First-principles data

1. VNi$_{3}$P$_{3}$ [Pnma, no. 62]: r2SCAN+rVV10 mean atomic volume 12.2 Å³ per atom
2. Y$_{2}$MnBBi [Cmm2, no. 35]: r2SCAN+rVV10 (remark: the magnetic order is undecided) largest atom-resolved magnetic moment 3.89 Bohr magnetons, magnetic polarization J 0.19 T, magnitude of the spin polarization at the Fermi level 6 %, E(lowest non-FM order) − E(FM) -89 meV per magnetic atom
3. TiNbAsSe [Pmc21], (110) surface: PBEsol work function φ 4.44 eV
4. FePaO$_{4}$ [I4$_{1}$/amd, no. 141]: r2SCAN theoretical density 7.19 g/cm3, energy above the convex hull of competing phases 35 meV/atom, crystal binding energy relative to isolated atoms 6.65 eV per atom
5. Al$_{2}$Te$_{3}$ [C2/m, no. 12]: r2SCAN+rVV10 calculated E$_{gap}$ 1.42 eV [observed: Al2Te3 (hexagonal, P63mc): band gap = 2.3 eV]
6. HfSn$_{2}$O$_{6}$ [P2$_{1}$/c, no. 14]: r2SCAN+rVV10 calculated E$_{gap}$ 2.72 eV
7. MgReO$_{3}$ [R3c, no. 161]: HSE06 calculated E$_{gap}$ 2.72 eV
8. IrO(NO3)2 [C2/c]: r2SCAN+rVV10 largest atom-resolved magnetic moment 0.17 Bohr magnetons, magnetic polarization J 0.00 T, E(lowest non-FM order) − E(FM) -17 meV per magnetic atom
9. Zn$_{2}$Ti$_{3}$O$_{8}$ (101) surface [P2$_{1}$/c, no. 14]: r2SCAN surface energy σ 0.81 J/m2
10. Ge$_{2}$SiO$_{6}$ [I$\bar{4}$2d, no. 122]: HSE06 mean atomic volume 16.0 Å³ per atom
11. MgHfPt$_{2}$Sb$_{2}$ [R3m, no. 160]: r2SCAN+rVV10 enthalpy of formation -0.93 eV per atom
12. BaZrNbSe$_{5}$ [P$\bar{1}$, no. 2]: r2SCAN largest atom-resolved magnetic moment 0.48 Bohr magnetons, magnetic polarization J 0.00 T, E(lowest non-FM order) − E(FM) -7 meV per magnetic atom
13. MgGaAsPo (01$\bar{1}$5) surface [R3m, no. 160]: r2SCAN surface energy σ 0.39 J/m2
14. Cs$_{2}$Te [Fm$\bar{3}$m, no. 225]: r2SCAN+rVV10, Reuss's bound at 300 K Reuss bulk modulus K$_{R}$ at 300 K (r2SCAN) 10.9 GPa
15. AgReO$_{4}$ [F$\bar{4}$3m, no. 216]: r2SCAN mean atomic volume 33.0 Å³ per atom [observed: AgReO4 (I41/a): volume = 14.18 Å³/atom (297 K, diffraction)]
16. Zr3MoN5 [P-1]: r2SCAN theoretical density 6.96 g/cm3, energy above the convex hull of competing phases 28 meV/atom, crystal binding energy relative to isolated atoms 6.69 eV per atom, DOS at the Fermi level 0.06 per eV per atom
17. Ta$_{2}$MoN$_{5}$ [Cmcm, no. 63]: r2SCAN (remark: the magnetic order is undecided) largest atom-resolved magnetic moment 0.41 Bohr magnetons, magnetic polarization J 0.00 T, magnitude of the spin polarization at the Fermi level 0.00 %, E(lowest non-FM order) − E(FM) -3 meV per magnetic atom
18. Al$_{2}$Ge$_{2}$O$_{7}$ ($\bar{1}$43) surface [P$\bar{1}$, no. 2]: r2SCAN surface energy σ 1.46 J/m2
19. Ni$_{2}$WO$_{5}$ [P$\bar{1}$, no. 2]: r2SCAN+U theoretical density 6.67 g/cm3, energy above the convex hull of competing phases 103 meV/atom
20. Zn$_{3}$Fe$_{2}$SiS$_{8}$ [Aem2, no. 39]: HSE06 calculated E$_{g}$^dir 1.91 eV
21. La$_{2}$SiN$_{2}$S$_{2}$ [P2$_{1}$, no. 4]: r2SCAN+rVV10 enthalpy of formation -1.84 eV per atom
22. AgNbSiS4 [P4122]: r2SCAN+rVV10 (remark: the magnetic order is undecided) largest atom-resolved magnetic moment 0.21 Bohr magnetons, magnetic polarization J 0.00 T, magnitude of the spin polarization at the Fermi level 0.00 %, E(lowest non-FM order) − E(FM) -1 meV per magnetic atom
23. CoAgSnGe2 [Pmmn], no spin: r2SCAN enthalpy of formation 0.05 eV per atom
24. SrCoO$_{2}$F [P2$_{1}$/c, no. 14]: r2SCAN+U calculated E$_{gap}$ 2.90 eV